Simulation summary

## tetragonal LaCr2Si2 in I4/mmm, tetragonal, -1.6% [110] uniaxial strain
DFT-r2SCAN results
volume: 18.5 Å³/atom

## Ni2In-type CaH2 in P63/mmc, started as P63/mmc
DFT-r2SCAN results
volume: 11.1 Å³/atom
lab value: CaH2 (Pnma): volume = 11.98 Å³/atom (diffraction)

## trigonal InGaN2 in P-3m1, trigonal
DFT (LDA) results
volume: 12.7 Å³/atom

## tetragonal CaLaFe4Ge4 in P4/mmm, tetragonal
DFT-r2SCAN results
volume: 17.8 Å³/atom

## tetragonal MnRuNi2Al4 in P4/mmm, tetragonal
MACE-MPA-0 (machine-learned potential) results
volume: 12.7 Å³/atom

## LaFeIrSi2 in F222, I-4m2 order
PET-OMat-S (machine-learned potential) results
volume: 17.1 Å³/atom

## orthorhombic Co3Pb in Cmcm, orthorhombic
DFT-r2SCAN results
remark: doubtful: it relaxed to a cell whose proportions differ from the given one's by over 8%
volume: 14.8 Å³/atom

## trigonal ZnHgSSe in P3m1, trigonal, -4.5% (10-10) biaxial strain
rVV10+U results
volume: 24.1 Å³/atom

## tetragonal ScZr4TiPb4 in P4/m, tetragonal
DFT (LDA) results
volume: 22.5 Å³/atom

## tetragonal ZrMn2Zn3 in P4/mmm, tetragonal
N12 results
volume: 14.7 Å³/atom

## rhombohedral CaPd4O8 in R-3m, rhombohedral
DFT-PBEsol results
volume: 13.9 Å³/atom

## Ga2Al3N5 in Imm2
DFT-r2SCAN results
volume: 10.8 Å³/atom

## monoclinic Zr2Nb2Ge3 in C2/m, monoclinic, +0.75% (001) biaxial strain
DFT-r2SCAN results
volume: 18.7 Å³/atom

## monoclinic LaAlTeSe in Pm, monoclinic, -1.5% [010] uniaxial strain
DFT-HSE06 results
volume: 26.9 Å³/atom

## half-Heusler TbPtBi
BEEF-vdW results
volume: 26.7 Å³/atom

## CrPt5P in P4/mmm, no spin
DFT-r2SCAN results
volume: 14.8 Å³/atom